Computed values

formula, symmetry, experimental value, method, remark, top optical phonon [cm-1]
Bi4Sr8OF2, "I4/mmm, No. 139", -, r²SCAN+rVV10, has imaginary modes; without LO-TO splitting, 303
BaSeF6, "R-3m, No. 166", -, r2SCAN meta-GGA, has imaginary modes; without LO-TO splitting, 566
Co2RbSe3, "Cmcm, No. 63", -, r2SCAN meta-GGA, without LO-TO splitting, 309
B-type scandia, -, "Sc2O3 (Ia-3): highest zone-centre phonon 669 cm⁻¹ (powder, Raman)", r2SCAN meta-GGA, without LO-TO splitting, 686
CdCu2GeTe3Se, "Cm, No. 8", -, r²SCAN+rVV10, without LO-TO splitting, 240
TiInAg3Se4, "P-43m, No. 215", -, r²SCAN+rVV10, without LO-TO splitting, 303
BiMg2O2(PO4), Pnma, -, r2SCAN meta-GGA, without LO-TO splitting, 1149
B2 CoGa, Pm-3m, -, r2SCAN meta-GGA, without LO-TO splitting, 244